OFR2 run on Heusler Ni₂HfSn finished: lattice constant a = 6.203 Å [experiment: a = 6.237 Å (AlCu2Mn type, powder)]
revPBE run on strontianite (SrCO3) in Pnma finished: lattice constant a = 6.295 Å, lattice constant b = 5.208 Å, lattice constant c = 8.557 Å [experiment: a = 6.02, b = 5.093, c = 8.376 Å (diffraction, on the paper's own axes)]
revPBE run on KInSe₂ in No. 15 finished: lattice constant a = 11.898 Å, lattice constant b = 11.870 Å, lattice constant c = 16.342 Å, cell angle β = 100.37 degrees
r2SCANh run on Nb₅Ga₃ in No. 140 finished: lattice constant a = 10.304 Å, lattice constant c = 5.047 Å [experiment: a = 10.301, c = 5.06 Å (diffraction structure refinement)]
optB88-vdW run on C54 titanium disilicide finished: lattice constant a = 4.830 Å, lattice constant b = 8.339 Å, lattice constant c = 8.558 Å [experiment: a = 4.8, b = 8.268, c = 8.552 Å (diffraction, on the paper's own axes)]
revPBE run on orthorhombic palladium disulfide (remark: it relaxed far from the starting structure) finished: lattice constant a = 5.517 Å, lattice constant b = 5.614 Å, lattice constant c = 13.469 Å [experiment: a = 5.46, b = 5.541, c = 7.531 Å (powder, on the paper's own axes)]
PBE run on perovskite BaZrS3 in Pnma finished: lattice constant a = 7.162 Å, lattice constant b = 10.032 Å, lattice constant c = 7.030 Å [experiment: a = 7.06, b = 9.981, c = 7.025 Å (on the paper's own axes)]
MS2 run on tetragonal platinum(II) sulfide finished: lattice constant a = 3.479 Å, lattice constant c = 6.114 Å [experiment: a = 3.47, c = 6.1 Å (cooperite)]
BLYP run on DyCuGe in No. 186 finished: lattice constant a = 4.302 Å, lattice constant c = 7.527 Å [experiment: a = 4.231, c = 7.179 Å (polycrystal, 300 K, powder XRD)]
revPBE+D3 run on sodium trihydrogen selenite in No. 14 finished: lattice constant a = 5.801 Å, lattice constant b = 4.788 Å, lattice constant c = 11.693 Å, cell angle β = 118.37 degrees
HSEsol run on L12 TaRh₃ finished: lattice constant a = 3.821 Å [experiment: a = 3.86 Å]
LDA run on zinc arsenide in No. 137 finished: lattice constant a = 8.179 Å, lattice constant c = 11.472 Å [experiment: a = 8.32, c = 11.76 Å (Zn3P2 type)]